At the MACE-MPA-0 (machine-learned potential) level, YInGa2O6 (space group P-3m1) shows a bulk modulus K of 162 GPa.
According to PBE, ordered LiGa0.5Al1.5 (space group Pmmm) has a D_calc of 2.563 g/cm³, a mean nearest-neighbour distance of 2.582 Å, a lattice parameter a of 2.867 Å, a lattice parameter b of 4.280 Å, a unit-cell edge length c of 8.687 Å and an average of the 8 shortest interatomic distances from the Li site of 2.589 Å.
At the r2SCAN+rVV10 level, Al2H3P3O9 (space group P63/m) shows a V/N of 10.9 Å³/atom. In experiments on Al2H3P3O9 (P63/m), the volume is 11.26 Å³/atom (291 K, diffraction).
According to HSE06, NaLiCrO4 (space group Cmcm) (+6.75% [001]/[100] shear strain) has a computed energy gap of 3.96 eV.
At the r2SCAN level, L10 iron palladium (pressure: 10 GPa) shows a DOS within ~0.2 eV of EF of 0.573 states/eV per atom, an average electron speed at the Fermi level of 5.308 10⁵ m/s, a DOS spin polarization near EF of -55.97 % and a maximum local spin moment of 3.170 μB. Measurements on FePd (P4/mmm) at ambient pressure find an ordered moment of 3.01 μB (for Fe, extrapolated from room temperature to 0 K, by neutron diffraction).
At the PBEsol level, ScAlO3 (space group C2/m) (+4.5% biaxial strain in the (001) plane, other dimensions held) shows an electron effective mass m* of 0.53 mₑ.
According to PBEsol, B1 yttrium antimonide has a V/N of 28.6 Å³/atom. In the lab, it shows a volume of 29.28 Å³/atom (diffraction).
At the PBE level, ZnMnTe2 (space group Pmmm) shows a DOS within ~0.4 eV of EF of 0.289 states/eV per atom and a maximum local spin moment of 3.833 μB.